{"formula": "orthorhombic CsCu2I3", "sg": "Cmcm, orthorhombic", "xc": "PBE", "volume [Å³ per atom]": 38.7, "expt.": "volume = 35.30 Å³/atom (diffraction)"}
{"formula": "NbGe", "sg": "F-43m", "xc": "rev-vdW-DF2", "volume [Å³ per atom]": 25.2}